Simulation summary

Formula	Symmetry	Method	Mean atomic volume [Å³/atom]	lab value
vanadium borate	C2/c	PBE	8.2	VBO3 (R-3c): volume = 8.64 Å³/atom (diffraction)
Ge₅Sb₂Te₅	Cm	optB86b-vdW	28.0	-